When ScAl2CON (space group R-3m) is calculated with G₀W₀@HSE06, the smallest direct quasiparticle gap from G0W0 on top of HSE06 is 2.81 eV and the minimum direct gap minus fundamental gap (G0W0 on HSE06) is 1.17 eV.
We ran G₀W₀@HSE06 on beta-SrNH (start: HSE06) and found that its smallest direct quasiparticle gap from G0W0 on top of HSE06 is 4.00 eV and its minimum direct gap minus fundamental gap (G0W0 on HSE06) is 0.00 eV.
We ran G₀W₀@HSE06 on pyrite-type MgO2 and found that its smallest direct quasiparticle gap from G0W0 on top of HSE06 is 8.81 eV and its minimum direct gap minus fundamental gap (G0W0 on HSE06) is 0.14 eV. In the lab, MgO2 (Pa-3) shows an optical gap of 4.41 eV (nanostructure, UV-Vis absorption).
When Y2Te2S (space group R-3m) (start: HSE06) is calculated with G₀W₀@HSE06, the smallest direct quasiparticle gap from G0W0 on top of HSE06 is 2.17 eV and the minimum direct gap minus fundamental gap (G0W0 on HSE06) is 0.62 eV.
When NaSnP (space group P63mc) is calculated with G₀W₀@HSE06, the smallest direct quasiparticle gap from G0W0 on top of HSE06 is 2.05 eV and the minimum direct gap minus fundamental gap (G0W0 on HSE06) is 0.69 eV.
When Ag2Se (space group Pnma) (start: HSE06) is calculated with G₀W₀@HSE06, the smallest direct quasiparticle gap from G0W0 on top of HSE06 is 0.43 eV and the minimum direct gap minus fundamental gap (G0W0 on HSE06) is 0.09 eV. Experimentally, Ag2Se (P212121) has a band gap of 0.07 eV (approximate).
We ran G₀W₀@HSE06 on antifluorite Rb2O (start: HSE06) and found that its smallest direct quasiparticle gap from G0W0 on top of HSE06 is 4.26 eV and its minimum direct gap minus fundamental gap (G0W0 on HSE06) is 0.66 eV.
We ran G₀W₀@HSE06 on Rb2K2O(O2) (space group Cmmm) (start: HSE06) and found that its smallest direct quasiparticle gap from G0W0 on top of HSE06 is 3.47 eV and its minimum direct gap minus fundamental gap (G0W0 on HSE06) is 0.13 eV.
We ran G₀W₀@HSE06 on tetragonal BaO2 and found that its smallest direct quasiparticle gap from G0W0 on top of HSE06 is 5.22 eV and its minimum direct gap minus fundamental gap (G0W0 on HSE06) is 0.00 eV.
When AgP3H6 (space group I212121) (start: HSE06) is calculated with G₀W₀@HSE06, the smallest direct quasiparticle gap from G0W0 on top of HSE06 is 3.84 eV and the minimum direct gap minus fundamental gap (G0W0 on HSE06) is 0.17 eV.
When CdAs2 (space group I4122) (start: HSE06) is calculated with G₀W₀@HSE06, the smallest direct quasiparticle gap from G0W0 on top of HSE06 is 1.53 eV and the minimum direct gap minus fundamental gap (G0W0 on HSE06) is 0.55 eV.
When CaNH (space group Pnma) (start: HSE06) is calculated with G₀W₀@HSE06, the smallest direct quasiparticle gap from G0W0 on top of HSE06 is 4.64 eV and the minimum direct gap minus fundamental gap (G0W0 on HSE06) is 0.04 eV.
When Li3PrAs2 (space group P-3m1) (start: HSE06) is calculated with G₀W₀@HSE06 (remark: 4f levels left out), the smallest direct quasiparticle gap from G0W0 on top of HSE06 is 1.70 eV and the minimum direct gap minus fundamental gap (G0W0 on HSE06) is 0.75 eV.
We ran G₀W₀@HSE06 on SnNH (space group P213) (start: HSE06) and found that its smallest direct quasiparticle gap from G0W0 on top of HSE06 is 2.70 eV and its minimum direct gap minus fundamental gap (G0W0 on HSE06) is 0.00 eV.
We ran G₀W₀@HSE06 on SrAgAs (space group P63/mmc) (start: HSE06) and found that its smallest direct quasiparticle gap from G0W0 on top of HSE06 is 0.38 eV and its minimum direct gap minus fundamental gap (G0W0 on HSE06) is 0.00 eV.
When Rb2O2 (space group Immm) is calculated with G₀W₀@HSE06, the smallest direct quasiparticle gap from G0W0 on top of HSE06 is 5.19 eV and the minimum direct gap minus fundamental gap (G0W0 on HSE06) is 0.09 eV.
When K2Na2TeO5 (space group C2) (start: HSE06) is calculated with G₀W₀@HSE06, the smallest direct quasiparticle gap from G0W0 on top of HSE06 is 5.36 eV and the minimum direct gap minus fundamental gap (G0W0 on HSE06) is 0.02 eV.
We ran G₀W₀@HSE06 on RbK3O2 (space group P-4m2) (start: HSE06) and found that its smallest direct quasiparticle gap from G0W0 on top of HSE06 is 4.02 eV and its minimum direct gap minus fundamental gap (G0W0 on HSE06) is 0.09 eV.
When cubic Li3Bi (start: HSE06) is calculated with G₀W₀@HSE06, the smallest direct quasiparticle gap from G0W0 on top of HSE06 is 2.01 eV and the minimum direct gap minus fundamental gap (G0W0 on HSE06) is 0.79 eV.
When K3Sn2HO3 (space group P-3m1) (start: HSE06) is calculated with G₀W₀@HSE06, the smallest direct quasiparticle gap from G0W0 on top of HSE06 is 3.82 eV and the minimum direct gap minus fundamental gap (G0W0 on HSE06) is 0.14 eV.
We ran G₀W₀@HSE06 on CaO2 (space group Immm) (start: HSE06) and found that its smallest direct quasiparticle gap from G0W0 on top of HSE06 is 6.67 eV and its minimum direct gap minus fundamental gap (G0W0 on HSE06) is 0.57 eV.
We ran G₀W₀@HSE06 on Rb2Ge2O3 (space group R-3m) and found that its smallest direct quasiparticle gap from G0W0 on top of HSE06 is 3.16 eV and its minimum direct gap minus fundamental gap (G0W0 on HSE06) is 0.00 eV.
When Ba7O2(O2)5 (space group I4mm) is calculated with G₀W₀@HSE06, the smallest direct quasiparticle gap from G0W0 on top of HSE06 is 3.44 eV and the minimum direct gap minus fundamental gap (G0W0 on HSE06) is 0.13 eV.
When NaSnN (space group P63mc) (start: HSE06) is calculated with G₀W₀@HSE06, the smallest direct quasiparticle gap from G0W0 on top of HSE06 is 2.42 eV and the minimum direct gap minus fundamental gap (G0W0 on HSE06) is 0.25 eV.